{"compound": "galena (PbS)", "space_group": "Fm-3m", "system": "Se substituting for S, 1 in 16", "expt.": "undoped PbS (Fm-3m): band gap = 0.41 eV (powder, diffuse reflectance)", "method": "HSE06", "computed largest gap near EF [eV]": 0.928, "computed ε(lowest unoccupied) − ε(highest occupied) [eV]": 0.928}
{"compound": "In₂ScGaO₆", "space_group": "R3, no. 146", "system": "tin-on-gallium substitution, 1 in 4", "method": "PBEsol", "a-axis length [Å]": 5.372, "cell length c [Å]": 14.23, "average distance from the dopant site to its 6 nearest neighbors [Å]": 2.088, "volume change per atom [%]": 2.404}